Simulation summary

When PtOS (P4/nmm, No. 129) is calculated with PBEsol (remark: without LO-TO splitting), the highest Γ-point phonon frequency is 425 cm-1.
We ran PBE on La2FeCo17Ge8 (Fmmm) and found that its formation energy per atom is -0.27 eV per atom.
When MgMnOS (Cm, No. 8) (uniaxial [100] strain of +3.6%) is calculated with PBE, the a is 6.290 Å, the b lattice parameter is 3.228 Å, the unit cell dimension c is 6.232 Å, the calculated density is 3.707 g/cc, the mean nearest-neighbor separation is 2.239 Å and the minimum first-shell distance around Mn is 2.282 Å.
When tetragonal hafnium(IV) oxide is calculated with PBEsol, the volume per atom is 11.0 Å^3/atom. As measured, HfO2 (P21/c) has a volume of 11.53 Å³/atom (diffraction).
When Sr3Mo2O9 (R-3c) (at 6 GPa) is calculated with LDA, the volumetric strain is -5.016 %.
When NbMoN2 (P-3m1) (-3% uniaxial strain along [0001]) is calculated with r2SCAN (remark: doubtful), the E<sub>strain</sub> is 21.29 meV per atom.
When MoFeCuZn (P4mm, No. 99) is calculated with PBE (remark: doubtful: it includes the strain energy of another functional's geometry), the formation energy per atom is 0.16 eV per atom.
When IrAl<sub>3</sub> (Pm-3m, No. 221) is calculated with r2SCAN+rVV10, the volume per atom is 14.1 Å^3/atom.
We ran r2SCAN on Hf<sub>2</sub>ZrWC<sub>4</sub> (C2/m, No. 12) (under biaxial strain of -1% in the (100) plane) and found that its volume per atom is 11.8 Å^3/atom.
We ran PBEsol on Cd<sub>3</sub>GaN (Pm-3m, No. 221) (lattice parameters set to Zn<sub>3</sub>GaN values) (remark: without LO-TO splitting) and found that its highest Γ-point phonon frequency is 673 cm-1.
We ran PBE on TiNbVN<sub>3</sub> (P3m1, No. 156) (under biaxial strain of -1.6% in the (11-20) plane) and found that its volume per atom is 9.6 Å^3/atom.
When LaYAl<sub>2</sub>O<sub>6</sub> (Imm2, No. 44) (uniaxial [001] strain of -3%) is calculated with SevenNet-0 (machine-learned potential), the volume per atom is 10.7 Å^3/atom.
We ran PBE on VMoS<sub>2</sub> (P-3m1, No. 164) and found that its calculated density is 6.274 g/cc, its mean nearest-neighbor separation is 2.403 Å, its a is 3.207 Å, its unit cell dimension c is 6.270 Å and its ⟨d<sub>NN</sub>⟩ (S site, 6-fold coordination) is 2.427 Å.
We ran PBEsol on SnSi<sub>3</sub>C<sub>2</sub>Ge<sub>2</sub> (P3m1, No. 156) and found that its average DOS within approximately ±0.2 eV of the Fermi level is 0.218 states/eV per atom.
When GeSi5N8 (I-4) is calculated with PET-MAD-S 1.6 (machine-learned potential), the volume per atom is 9.8 Å^3/atom.
We ran optB88-vdW on In<sub>2</sub>Al<sub>2</sub>PAs<sub>3</sub> (Pm, No. 6) and found that its calculated E<sub>gap</sub> is 0.84 eV.
When SrMgCl<sub>4</sub> (Cmc2<sub>1</sub>, No. 36) is calculated with PBEsol+D3(BJ), the electron effective mass is 0.37 m_0.
When SnSiO<sub>4</sub> (F-43m, No. 216) is calculated with MACE-MPA-0+D3(BJ) (machine-learned potential), the G<sub>H</sub> is 24.68 GPa, the Young's modulus (Voigt–Reuss–Hill average) is 68.57 GPa, the elastic stiffness coefficient c<sub>11</sub> is 118.5 GPa, the elastic stiffness coefficient c<sub>12</sub> is 95.21 GPa, the elastic stiffness coefficient c<sub>44</sub> is 40.61 GPa and the Poisson's ratio ν<sub>H</sub> in the Hill approximation is 0.389.
We ran SevenNet-l3i5 (machine-learned potential) on MgZn<sub>3</sub>HfO<sub>6</sub> (R3m, No. 160) and found that its lowest zone-centre optic mode frequency (negative when imaginary) is 56.42 cm-1.
When KLaTi2O6 (Amm2) (on the lattice of KLaZr2O6) is calculated with PBEsol, the mean nearest-neighbor separation is 2.042 Å and the ⟨d<sub>NN</sub>⟩ (Ti site, 6-fold coordination) is 2.081 Å.
We ran PBE+D3(BJ) on Se3Cl2 (P21/c) (+2.4% uniaxial strain along [100], other dimensions held) (remark: doubtful) and found that its electron effective mass is 1.01 m_0.
When In<sub>3</sub>P<sub>2</sub>Sb (I-4m2, No. 119) is calculated with PBE+D4, the calculated E<sub>gap</sub> is 0.00 eV.
When InAl<sub>2</sub>N<sub>3</sub> (P3m1, No. 156) is calculated with PBE, the G<sub>H</sub> is 85.16 GPa, the Young's modulus (Voigt–Reuss–Hill average) is 217.5 GPa, the elastic stiffness coefficient c<sub>11</sub> is 294.9 GPa, the elastic stiffness coefficient c<sub>12</sub> is 97.42 GPa and the elastic stiffness coefficient c<sub>13</sub> is 79.16 GPa.
We ran PBEsol on BaSrHgBi<sub>2</sub> (P3m1, No. 156) (remark: doubtful) and found that its average DOS within approximately ±0.2 eV of the Fermi level is 0.170 states/eV per atom.
When In2Ga6Te3Se5 (P3m1) (at 2 GPa) is calculated with LDA (remark: doubtful: the gap is so narrow that the bands may be inverted), the electron effective mass is 0.06 m_0.
We ran GW (G0W0 from PBE) on Al<sub>2</sub>PAs (Pmn2<sub>1</sub>, No. 31) and found that its calculated lowest direct bandgap is 2.049 eV.
We ran PBE0 on Cd2As2O7 (C2/m) (on the lattice of Mg2As2O7) and found that its calculated E<sub>gap</sub> is 4.52 eV.
We ran PBE on In<sub>3</sub>Ga<sub>2</sub>AlP<sub>6</sub> (P3m1, No. 156) and found that its electron effective mass is 0.18 m_0.
When Li<sub>2</sub>VBiO<sub>6</sub> (R3, No. 146) is calculated with PET-OMAD-S+D3(BJ) (machine-learned potential), the elastic stiffness coefficient c<sub>44</sub> is 32.08 GPa, the Poisson's ratio ν<sub>H</sub> in the Hill approximation is 0.266, the aggregate compressional wave velocity V<sub>P</sub> is 4.889 km/s, the isotropic aggregate V<sub>S</sub> is 2.760 km/s and the Debye temperature from elastic constants is 417.5 K.
We ran GFN1-xTB (tight binding) on SnSi<sub>4</sub>CGe<sub>4</sub> (R3m, No. 160) (6 GPa) and found that its average DOS within approximately ±0.2 eV of the Fermi level is 0.128 states/eV per atom.
When AgGaMnO4 (Cmcm) is calculated with PBE+U, the largest atomic spin magnetic moment is 3.860 μB.
We ran PBEsol on DyFeCo<sub>4</sub> (P-6m2, No. 187) and found that its calculated density is 9.563 g/cc, its mean nearest-neighbor separation is 2.462 Å, its a is 4.823 Å, its unit cell dimension c is 3.914 Å and its mean distance between the Co site and its first-shell neighbors is 2.405 Å.